Simulation summary

According to DFT (PBEsol), the (11-20) surface of NiTeSe [P3m1, No. 156] (film thickness 3.7 Å) has a valence band maximum below the vacuum level of 4.38 eV. According to LAK, the (0001) surface of β-Sn₃N₄ (film thickness 6.9 Å) has a valence band maximum below the vacuum level of 6.11 eV. In the lab, Sn3N4 (Fd-3m) shows an ionisation energy of 5.9 eV (film). At the DFT-LDA level, a nanosheet of Hf₃S₄Se₂ [C2/m, No. 12] (number of layers: 1) shows a valence band maximum below the vacuum level of 6.01 eV. At the HSE06@PBE level, a nanosheet of ordered Ba₀.₅Ca₀.₅BiS₂F shows a valence band maximum below the vacuum level of 5.64 eV. According to HSE06@PBE, the (0001) surface of rhombohedral YOF [R-3m, No. 166] (film thickness 18.8 Å) has a valence band maximum below the vacuum level of 7.61 eV. At the DFT (PBE) level, the (11-20) surface of ordered Ga₀.₆Al₀.₄Sb [R3m, No. 160] (film thickness 4.3 Å) shows a valence band maximum below the vacuum level of 4.98 eV. At the RPBE level, the (010) surface of Ge₃SSeTe [Cm, No. 8] (film thickness 4.0 Å) shows a valence band maximum below the vacuum level of 4.93 eV. At the HSE06@PBE level, the (110) surface of ordered Si₁.₅Ge₀.₅C [C222₁, No. 20] (film thickness 13.6 Å) shows a valence band maximum below the vacuum level of 5.03 eV. According to PBE+D3(BJ), a slab model of the (110) surface of MgO (thickness ≈ 8 Å) has a valence band maximum below the vacuum level of 5.44 eV. At the vdW-DF level, the (110) surface of CaO (film thickness 13.3 Å) shows a valence band maximum below the vacuum level of 3.27 eV. At the DFT (PBE) level, a (10-11) film of NaNbO3 (about 9 Å thick, with S for the outermost O) shows a valence band maximum below the vacuum level of 6.37 eV. At the DFT-LDA level, the (11-20) surface of ordered In₀.₄Al₀.₆As [R3m, No. 160] (film thickness 6.2 Å) shows a valence band maximum below the vacuum level of 5.29 eV. At the PBE+D3(BJ) level, a nanosheet of In₂SbI [P6₃mc, No. 186] (number of layers: 1) (remark: doubtful) shows a valence band maximum below the vacuum level of 4.63 eV. At the DFT-LDA level, a nanosheet of ordered In₀.₅Ga₀.₅Se [Pm, No. 6] (2-layer slab) shows a valence band maximum below the vacuum level of 5.78 eV. According to HSE06 hybrid DFT, a (110) film of SrTe (about 9 Å thick, with Zn for the outermost Sr) has a valence band maximum below the vacuum level of 6.15 eV. At the DFT (PBEsol) level, the (001) surface of ZrO2 [Pnma] (4.8 Å film) shows a valence band maximum below the vacuum level of 5.95 eV.